First-principles data

When Al substituting for Zn in NaYZnN2 [I4mm] (1 in 5) is calculated with GGA-PBE, the cell parameter a is 3.531 Å, the lattice constant c is 12.43 Å, the mean distance between the dopant and its 2 nearest neighbours is 1.779 Å and the volumetric strain based on volume per atom is 0.138 %. When B substituting for C (site 4 of 4) in Sn2Si3C4Ge [Cm] (1 in 12) is calculated with r²SCAN, the cell parameter a is 5.925 Å, the cell length b is 3.421 Å, the lattice constant c is 14.54 Å, the d_avg (doped site to nearest atom) is 1.914 Å and the volumetric strain based on volume per atom is 0.775 %. When Zn on the Ga site (ZnGa) in InGaO3 [R3c] (with 25% zinc) is calculated with GGA-PBEsol, the cell parameter a is 5.273 Å, the lattice constant c is 13.91 Å, the mean distance between the dopant and its 6 nearest neighbours is 2.089 Å and the volumetric strain based on volume per atom is 1.267 %. When N on the O site (NO) in β-TeO3 (sublattice concentration 1/24) is calculated with GGA-PBE, the cell parameter a is 5.056 Å, the lattice constant c is 13.27 Å, the mean distance between the dopant and its 2 nearest neighbours is 2.053 Å and the volumetric strain based on volume per atom is 0.624 %. When LiSr3SbO6 [R-3c] is calculated with GGA-PBE, the cell parameter a is 9.879 Å and the lattice constant c is 11.32 Å. When thortveitite-type Y2Si2O7 is calculated with GGA-PBEsol, the cell parameter a is 6.858 Å, the cell length b is 8.965 Å, the lattice constant c is 4.737 Å, the crystallographic density Dx is 4.030 g/cm³, the average nearest-neighbor distance is 1.745 Å and the interaxial angle β in the conventional cell is 101.8 deg. Measurements on it find a = 6.873, b = 8.97, c = 4.718 Å (298 K, on the paper's own axes) and a density of 4.05 g/cm³ (keiviite, monoclinic, thortveitite group). When MgZnTe2 [R3m] is calculated with GGA-PBEsol, the cell parameter a is 4.403 Å, the lattice constant c is 21.82 Å, the crystallographic density Dx is 4.689 g/cm³, the average nearest-neighbor distance is 2.670 Å and the shortest interatomic contact is 2.634 Å. We ran GGA-PBEsol on a (100) film of Ca3Hg2 (about 8 Å thick) and found that its cell parameter a is 4.167 Å, its cell length b is 8.367 Å, its average nearest-neighbor distance is 3.086 Å and its thickness excluding van der Waals radii is 6.678 Å. We ran GGA-PBE on Nb4As3P [C2] and found that its cell parameter a is 4.868 Å, its cell length b is 11.66 Å, its lattice constant c is 4.867 Å, its crystallographic density Dx is 7.541 g/cm³, its average nearest-neighbor distance is 2.590 Å and its interaxial angle β in the conventional cell is 90.31 deg. We ran r2SCAN+D3(BJ) on substitutional P (PSe) in t-Se (with 5.56% phosphorus) and found that its cell parameter a is 4.215 Å, its lattice constant c is 5.025 Å, its mean distance between the dopant and its 2 nearest neighbours is 2.273 Å and its volumetric strain based on volume per atom is -5.401 %. When Re2C [P6_3/mmc] is calculated with r²SCAN, the cell parameter a is 2.847 Å and the lattice constant c is 9.840 Å. When it is measured, a = 2.842, c = 9.858 Å (powder XRD). When NaBiTi2O6 [R3] is calculated with GGA-PBEsol, the cell parameter a is 5.446 Å and the lattice constant c is 13.57 Å. We ran GGA-PBEsol on Ge substituting for In in zinc-blende InP [F-43m] (1 in 27) and found that its cell parameter a is 5.874 Å, its mean distance between the dopant and its 4 nearest neighbours is 2.420 Å and its volumetric strain based on volume per atom is -0.214 %. We ran GGA-PBEsol on Ta on the Ti site (TaTi) in tetragonal SrTiO3 [I4/mcm] (sublattice concentration 1/8) and found that its cell parameter a is 5.518 Å, its lattice constant c is 7.855 Å, its mean distance between the dopant and its 6 nearest neighbours is 1.972 Å and its volumetric strain based on volume per atom is 1.316 %. We ran GGA-PBEsol on W2Mo3 [C2/m] and found that its cell parameter a is 12.95 Å, its cell length b is 4.437 Å, its lattice constant c is 2.714 Å, its crystallographic density Dx is 14.10 g/cm³, its average nearest-neighbor distance is 2.714 Å and its interaxial angle β in the conventional cell is 98.00 deg. We ran r2SCAN+D3(BJ) on WMoS2Se2 [P3m1] and found that its cell parameter a is 3.232 Å and its lattice constant c is 25.42 Å. We ran PBE+D3(BJ) on Br substituting for Se in 1T-HfSe2 [P-3m1] (1 in 18) and found that its cell parameter a is 3.713 Å, its lattice constant c is 6.118 Å, its mean distance between the dopant and its 3 nearest neighbours is 2.810 Å and its volumetric strain based on volume per atom is -0.212 %. When HfZrO4 [Pmmn] is calculated with GGA-PBEsol, the cell parameter a is 3.569 Å, the cell length b is 3.569 Å and the lattice constant c is 10.31 Å. We ran GGA-PBE on B substituting for N (site 1 of 3) in Hf3TiCN3 [R3m] (16.7% B) and found that its cell parameter a is 3.211 Å, its lattice constant c is 31.32 Å, its mean distance between the dopant and its 6 nearest neighbours is 2.283 Å and its volumetric strain based on volume per atom is 2.312 %. When a (0001) film of SiO2 (about 7 Å thick) is calculated with GGA-PBEsol, the cell parameter a is 4.948 Å, the cell length b is 8.570 Å, the average nearest-neighbor distance is 1.589 Å and the thickness excluding van der Waals radii is 6.425 Å. When N on the O site (NO) (site 2 of 4) in CdSn5O6 [Pmm2] (with 8.33% nitrogen) is calculated with r2SCAN+D3(BJ), the cell parameter a is 3.686 Å, the cell length b is 11.71 Å, the lattice constant c is 4.759 Å, the mean distance between the dopant and its 4 nearest neighbours is 2.151 Å and the volumetric strain based on volume per atom is 1.241 %. We ran GGA-PBE on S substituting for N in Mg2SnSiN4 [I-4] (1 in 20) and found that its cell parameter a is 4.794 Å, its lattice constant c is 9.033 Å, its d_avg (doped site to nearest atom) is 2.219 Å and its volumetric strain based on volume per atom is 3.851 %. When HfWN2 [P-3m1] is calculated with GGA-PBEsol, the cell parameter a is 2.909 Å, the lattice constant c is 5.841 Å, the crystallographic density Dx is 15.14 g/cm³, the average nearest-neighbor distance is 2.208 Å and the shortest interatomic contact is 2.189 Å. When N on the O site (NO) in cuprite (Cu2O) (sublattice concentration 1/8) is calculated with GGA-PBEsol, the cell parameter a is 4.216 Å, the mean distance between the dopant and its 4 nearest neighbours is 1.789 Å and the volumetric strain based on volume per atom is -0.483 %. When Sb on the Ge site (SbGe) in Ge3Si3N8 [P-6] (sublattice concentration 1/6) is calculated with GGA-PBEsol, the cell parameter a is 7.913 Å, the lattice constant c is 3.030 Å, the mean distance between the dopant and its 4 nearest neighbours is 2.052 Å and the volumetric strain based on volume per atom is 2.953 %. When Mo on the W site (MoW) in CaWO4 [I4_1/a] (sublattice concentration 1/4) is calculated with GGA-PBE, the cell parameter a is 5.308 Å, the lattice constant c is 11.54 Å, the mean distance between the dopant and its 4 nearest neighbours is 1.789 Å and the volumetric strain based on volume per atom is -0.123 %. We ran GGA-PBEsol on TaWMo2N4 [P3m1] and found that its cell parameter a is 2.846 Å and its lattice constant c is 11.45 Å. We ran GGA-PBE on C [Fd-3m] and found that its cell parameter a is 3.572 Å. In the lab, it shows a = 3.567 Å (diamond, 298 K, recovered after high-pressure laser heating, powder XRD). When Pd on the Cu site (PdCu) (12-fold site) in cuprostibite (Cu2Sb) (sublattice concentration 1/16) is calculated with GGA-PBE, the cell parameter a is 4.042 Å, the lattice constant c is 6.174 Å, the mean distance between the dopant and its 12 nearest neighbours is 2.767 Å and the volumetric strain based on volume per atom is 0.788 %. When Bi2Te [P-3m1] is calculated with GGA-PBE, the cell parameter a is 4.449 Å and the lattice constant c is 24.91 Å. When substitutional Al (AlOs) in hexagonal close-packed Os (sublattice concentration 1/36) is calculated with GGA-PBEsol, the cell parameter a is 2.727 Å, the lattice constant c is 4.321 Å, the mean distance between the dopant and its 12 nearest neighbours is 2.725 Å and the volumetric strain based on volume per atom is 0.099 %. We ran PBE+D3(BJ) on As on the S site (AsS) (next to 3 Ta) in TaWS2Se2 [P3m1] (sublattice concentration 1/8) and found that its cell parameter a is 3.291 Å, its lattice constant c is 12.41 Å, its mean distance between the dopant and its 3 nearest neighbours is 2.575 Å and its volumetric strain based on volume per atom is 0.480 %.